{"compound": "L10 TiGa", "system": "under biaxial strain of -2.4% in the (001) plane", "method": "r²SCAN", "remark": "without LO-TO splitting", "highest phonon wavenumber at q = 0 (without LO–TO splitting) [cm-1]": 274}
{"compound": "trigonal GeSi3", "space_group": "P3m1", "observed": "Si0.75Ge0.25 (diamond-type random alloy, Fd-3m): highest zone-centre phonon 502 cm⁻¹ (film, 300 K, Raman scattering)", "method": "PET-MAD-S 1.6 (machine-learned potential)", "remark": "without LO-TO splitting", "highest phonon wavenumber at q = 0 (without LO–TO splitting) [cm-1]": 495}
{"compound": "hexagonal SrTiRu6Si4", "space_group": "P6/mmm", "method": "SevenNet-0 (machine-learned potential)", "remark": "without LO-TO splitting", "highest phonon wavenumber at q = 0 (without LO–TO splitting) [cm-1]": 487}
{"compound": "orthorhombic AlIn2GaAs2Bi2", "space_group": "Pmm2", "method": "LDA", "remark": "without LO-TO splitting", "highest phonon wavenumber at q = 0 (without LO–TO splitting) [cm-1]": 310}
{"compound": "BC8 Si", "system": "under biaxial strain of +3% in the (001) plane", "observed": "unstrained Si (diamond cubic, Fd-3m): highest zone-centre phonon 520 cm⁻¹ (single crystal, micro-Raman)", "method": "PET-MAD-S 1.6 (machine-learned potential)", "remark": "without LO-TO splitting", "highest phonon wavenumber at q = 0 (without LO–TO splitting) [cm-1]": 428}
{"compound": "orthorhombic B5P4Sb", "space_group": "Imm2", "method": "GFN1-xTB (tight binding)", "remark": "without LO-TO splitting", "highest phonon wavenumber at q = 0 (without LO–TO splitting) [cm-1]": 770}
{"compound": "tetragonal Fe2CoPd", "space_group": "P4/mmm", "method": "EAM (force field)", "remark": "without LO-TO splitting", "highest phonon wavenumber at q = 0 (without LO–TO splitting) [cm-1]": 283}
{"compound": "GeS", "system": "atomically thin sheet, lattice fixed to that of GeSe", "method": "PBE", "remark": "without LO-TO splitting", "highest phonon wavenumber at q = 0 (without LO–TO splitting) [cm-1]": 343}